First-principles data

Task: estimate the HSE result for Ga2Sn2O7 (space group P21/c, monoclinic).
Answer: computed VBM–CBM gap 3.3 eV

Q: What does r²SCAN+rVV10 give for a (010) slab of YScAl (space group Cmcm, orthorhombic)?
A: The vacuum work function is 3.5 eV.

Task: estimate the r²SCAN result for Sc3Ir4Zn (space group P4/mmm, tetragonal).
Answer: density ρ 12.76 g/cm^3, energy above the lowest-energy combination of other phases 3 meV atom⁻¹, E_coh per atom 6.17 eV atom⁻¹ and total density of states (TDOS) at EF 0.26 per eV per atom

Q: What does r²SCAN give for K6Si2O7 (space group P21/c, monoclinic)?
A: The computed VBM–CBM gap is 4.3 eV.

Task: estimate the r²SCAN+rVV10, for its lowest face result for AgZn2AlTe4 (space group I-42m, tetragonal).
Answer: E_surf 0.45 J/m² and E_vac − E_VBM for this surface 5.44 eV

Task: estimate the r²SCAN+rVV10 result for Li2Mg3Si2 (space group R3m, rhombohedral).
Answer: density ρ 1.86 g/cm^3, energy above the lowest-energy combination of other phases 6 meV atom⁻¹ and E_coh per atom 2.85 eV atom⁻¹

Task: estimate the r²SCAN result for Ti9O2N4 (space group C2/m).
Answer: ΔHf -1.9 eV atom⁻¹

Q: What does r²SCAN+U give for Ba8Ca7CdMo8F56 (space group P1, triclinic)?
A: The volume is 15 A^3/atom.

Experiment gives AgAsSe2 (phase not stated) a formation enthalpy of -54.4 kJ/mol (298 K, EMF).
Q: What does r²SCANh give for AgAsSe2 (space group P-1, triclinic) (spin-unpolarized)?
A: The ΔHf is -0.1 eV atom⁻¹.

Q: What does r²SCAN give for TmNb2Fe9 (space group R-3m, rhombohedral)?
A: The volume is 14 A^3/atom.

In experiments on PbWO4 (I41/a), the optical gap is 4.3 eV (exciton peak from polarized reflectivity).
Task: estimate the HSE result for scheelite-type PWO (space group I41/a, tetragonal).
Answer: computed VBM–CBM gap 4.3 eV

Q: What does r²SCAN give for the (102) surface of HfWSi (space group Pnma)?
A: The E_surf is 2.8 J/m².

Q: What does HSE06, as a correction to r²SCAN+rVV10 give for a (110) slab of ordered Cd0.25Zn0.75Se (space group P-43m, cubic)?
A: The ionization potential from the HSE06 hybrid functional is 6.27 eV and the hybrid-functional (HSE06) electron affinity at the most stable facet is 4.12 eV.

Task: estimate the r²SCAN result for LaCu3Al2 (space group Cmmm, orthorhombic).
Answer: root mean square Fermi velocity 6.24 10⁵ m/s, ωp (E ∥ a) 5.41 eV, ωp (E ∥ b) 4.60 eV and c-axis plasma energy ħω_p 4.83 eV

Q: What does r²SCAN give for ZrTa2N4 (space group Cmcm, orthorhombic)?
A: The total magnetic moment per atom is 0.0 μ_B/atom.

Q: What does r²SCAN give for CdInAsTe (space group R3m, rhombohedral)?
A: The volume is 32 A^3/atom.

Q: What does r²SCAN give for the (110) surface of Fe8Ga (space group I4/mmm)?
A: The E_surf is 2.2 J/m².

Task: estimate the r²SCAN result for cadmium telluride (CdTe) (elements: metals).
Answer: ΔE for the lowest-energy site swap of two unlike atoms 4.89 eV

Q: What does HSE give for RbGe3NbO9 (space group P-6c2)?
A: The computed VBM–CBM gap is 5.2 eV.

Q: What does r²SCAN+U+rVV10 give for Rb2NiO2 (space group I4/mmm, tetragonal)?
A: The density ρ is 3.95 g/cm^3 and the energy above the lowest-energy combination of other phases is -35 meV atom⁻¹.

Q: What does HSE06 with spin-orbit coupling where it matters, at 300 K give for CaAl4O7 (space group C2/c)?
A: The n-type DOS effective mass md* at the HSE06 level is 0.43 m₀.

Task: estimate the r²SCAN+rVV10 result for a (103) slab of Mo8ClF47 (space group I4mm, tetragonal) (remark: perhaps lowered by a distortion).
Answer: E_surf 0.0 J/m²

Task: estimate the r²SCAN result for half-Heusler MgNiSb (space group F-43m, cubic).
Answer: volume 18 A^3/atom

Task: estimate the r²SCAN result for a (331) slab of L21 Co2TiSi.
Answer: vacuum work function 3.9 eV